Computed values

Q: What does PBEsol give for millerite (nickel(II) sulfide)?
A: The ΔHf is -0.48 eV/atom.
Experiment gives it a formation enthalpy of -82 kJ/mol (millerite, 298.15 K).

Q: What does MACE-MPA-0 (machine-learned potential) give for the (110) surface of TiFe (space group Pm-3m) (10.3 Å film)?
A: The surface formation energy is 2.40 J/m².

Task: estimate the PBEsol result for a (010) slab of Zn2SrBaO2S2 (space group Amm2) (slab thickness = 5.8 Å).
Answer: conduction band minimum below the vacuum level 2.82 eV

Q: What does MACE-MPA-0 (machine-learned potential) give for SnPb4S2Te3 (space group R-3m)?
A: The softest optical mode frequency at q = 0 (negative if unstable) is -59.93 cm-1.

Q: What does r²SCAN+D3(BJ) give for monoclinic cesium dihydrogen phosphate (space group P21/m)?
A: The average high-frequency dielectric constant is 2.337 and the mean long-wavelength refractive index is 1.529.
Experimentally, it has a refractive index of 1.508 (at 589 nm, least principal value, optical microscopy).

Q: What does WC give for an aluminum dopant on a germanium site (Al(Ge)) (site 3 of 3) in Ge3Si3N8 (space group Pm) (1/6 substitution) (remark: doubtful: the moment doesn't fit the electron count, so bands are partly filled on this k-mesh)?
A: The calculated largest energy gap near the Fermi level is 2.951 eV and the calculated E_gap (HOMO-LUMO) is 0.000 eV.

Task: estimate the r2SCAN result for GaB3N3As (space group Cm).
Answer: electron effective mass 0.79 m0

Task: estimate the SevenNet-0 (machine-learned potential) result for LiGaS2 (space group Pna21).
Answer: average volume per atom 20.6 Å³/atom
In the lab, it shows a volume of 20.01 Å³/atom (diffraction).

Q: What does PW91 give for a (010) slab of Al4P3As (space group Cm) (slab thickness = 3.9 Å)?
A: The E_vac − E_VBM is 5.81 eV.

Task: estimate the PBE result for a (110) slab of ScYN2 (space group P4/mmm) (slab thickness = 9.4 Å).
Answer: E_vac − E_VBM 3.09 eV

Q: What does PBEsol give for a (11-20) slab of AlGaB2N4 (space group P3m1) (slab thickness = 5.7 Å)?
A: The E_vac − E_VBM is 5.14 eV.

Task: estimate the LDA result for a (010) slab of In2Al2BP5 (space group Cm) (slab thickness = 3.8 Å).
Answer: conduction band minimum below the vacuum level 4.06 eV

Task: estimate the RPBE+D3 result for a germanium dopant on a gallium site (Ge(Ga)) in Al2GaN3 (space group P63mc) (1/8 substitution) (remark: doubtful: it includes the strain energy of another functional's geometry).
Answer: substitution energy 2.33 eV

Task: estimate the HSE06@PBE result for ZnMgO2 (space group R-3m).
Answer: calculated bandgap 4.17 eV
As measured, Mg0.5Zn0.5O (alloy) has a band gap of 4.5 eV (film, metastable solid solution).

Task: estimate the PBE+D3(BJ) result for a neutral Mo vacancy in NbMoS4 (space group P-6m2) (24-atom cell).
Answer: density of states within about 0.4 eV of the Fermi energy 0.715 states/eV per atom

Q: What does PBE+D3(BJ) give for a neutral vacant tellurium site (Va(Te)) (site 1 of 3) in W4S5Te3 (space group Pm) (24-atom supercell, referenced to the pure elements)?
A: The formation energy is 2.19 eV.

Q: What does WC give for a neutral vacant selenium site (Va(Se)) (site 2 of 4) in SnPb6Se7 (space group I4/mmm) (28-atom supercell, referenced to the pure elements) (remark: doubtful: it includes the strain energy of another functional's geometry)?
A: The formation energy is 2.32 eV.

Q: What does r2SCAN give for Au4NI (space group I-4m2)?
A: The density of states within about 0.2 eV of the Fermi energy is 0.136 states/eV per atom.

Task: estimate the PBEsol result for strontium zinc tungstate (space group Fm-3m).
Answer: average volume per atom 12.5 Å³/atom
In the lab, Sr2ZnWO6 (Fm-3m) shows a volume of 12.59 Å³/atom (diffraction).

Task: estimate the r2SCAN result for a scandium dopant on a tantalum site (Sc(Ta)) in NbTaC2 (space group R-3m) (1/8 substitution).
Answer: density of states within about 0.4 eV of the Fermi energy 0.319 states/eV per atom

Q: What does PBE0@PBE give for the (110) surface of zinc-blende ZnS (space group F-43m) (7.6 Å film)?
A: The calculated bandgap is 4.42 eV.
In experiments on bulk ZnS (sphalerite, F-43m), the band gap is 3.6 eV (at Γ).

Q: What does PBE give for a (100) slab of sodium aurate (space group C2/m) (slab thickness = 8.9 Å)?
A: The calculated bandgap is 0.91 eV.

Q: What does PBE+D4 give for an indium dopant on a gallium site (In(Ga)) in Al3Ga2 (space group C2/m) (1/12 substitution) (remark: doubtful)?
A: The density of states within about 0.4 eV of the Fermi energy is 0.364 states/eV per atom.

Q: What does PBEsol+D3(BJ) give for a lead dopant on an indium site (Pb(In)) (site 6 of 8) in In8Te2Se3S3 (space group P3m1) (doped with 4.17% lead) (remark: doubtful)?
A: The cell spin magnetic moment is 0.274 μB and the max. atomic spin moment ms is 0.042 μB.